Simulation summary

| Crystal | Symmetry | Case | Method | Result | measured |
|---|---|---|---|---|---|
| TiSiO4 (titanium orthosilicate) | P-6m2, no. 187 | - | rigid-ion Morse (force field) | volume per atom 20.0 Å3/atom | - |
| Ni5PtCoFe7 | P4mm, no. 99 | - | PBEsol | volume per atom 11.2 Å3/atom | - |
| Sn3ZrC4 | P-43m, no. 215 | +0.5% uniaxial strain along [001] | SevenNet-0 (machine-learned potential) | strain-induced change in total energy 0.146 meV atom⁻¹; stress along the uniaxial loading direction (positive for tension) 0.572 GPa | - |
| InGaZnO4 (indium gallium zinc oxide) | R3m, no. 160 | +2.4% biaxial strain in the (0001) plane | PET-MAD-S 1.6 (machine-learned potential) | strain-induced change in total energy 10.60 meV atom⁻¹; average in-plane normal stress (+ tensile, − compressive) 5.878 GPa | - |
| TiZrSr2O6 | I4/m, no. 87 | - | PBEsol | relative energy E_rel (reference: P4/mmm structure) -37.84 meV atom⁻¹ | - |
| hexagonal lanthanum sesquioxide | - | -2% uniaxial strain along [0001] | GW (G0W0@PBEsol) | calculated direct band gap 5.529 eV | La2O3 (C-form, Ia-3): optical gap = 5.6 eV (film, onset of strong absorption, UV absorption edge) |
| IrZrHfP | Pm, no. 6 | - | PBE | density of states N(E) averaged over approximately EF ± 0.2 eV 0.647 states/eV per atom | - |
| Y2GeO5 (yttrium oxyorthogermanate) | C2/c, no. 15 | -2.4% biaxial strain in the (100) plane | PET-OMat-S (machine-learned potential) | volume per atom 14.1 Å3/atom | unstrained Y2GeO5 (C2/c): volume = 14.09 Å³/atom (300 K, diffraction) |